| Formula | Space group | Case | Method | Remark | Electron effective mass m* [mₑ] | observed |
|---|---|---|---|---|---|---|
| Hf3Sr2BaO9 | P4/mmm | - | GGA-PBEsol | - | 0.46 | - |
| MoW3S2Se6 | P3m1 | -0.8% equibiaxial strain in (0001) | LDA | - | 0.63 | - |
| Sn2SrCaO6 | P4/mmm | - | GGA-PBEsol | - | 0.21 | - |
| ordered W0.25Mo0.75S2 | Pmm2 | - | optB88-vdW | doubtful | 0.73 | - |
| ScTaO4 (scandium tantalate) | P2_1/c | with the lattice vectors of YTaO4 | MS2 | doubtful | 0.70 | - |
| HfSiC2 | P6_3mc | - | GGA-PBEsol | - | 0.31 | - |
| ScBN2 | P3m1 | with the lattice vectors of InBN2 | r²SCAN | doubtful | 0.93 | - |
| Al3P2As | P3m1 | - | MS2 | - | 0.33 | - |
| MoPO5 | P4/n | - | r²SCAN | doubtful | 1.49 | - |
| Y4O4SeTe | C2/m | - | GGA-PBEsol | - | 2.49 | - |
| HfSiO4 (hafnium silicate) | Cmmm | - | PBE+U | - | 0.52 | - |
| GaInZn3O6 | R3m | - | GGA-PBEsol | - | 0.18 | GaInZn3O6 (R-3m): electron mass 0.2 m_e (Seebeck coefficient against carrier density) |
| Zr2SrCaO6 | P4/mmm | - | GGA-PBEsol | - | 0.49 | - |
| RbSO2F | P21/m | - | PBEsol+D3 | doubtful | 1.83 | - |
| In4TeSeS2 | P3m1 | - | r2SCAN+rVV10 | - | 0.11 | - |
| AlGa2ScO6 | R3 | -2.25% equibiaxial strain in (0001) | MS2 | - | 0.38 | - |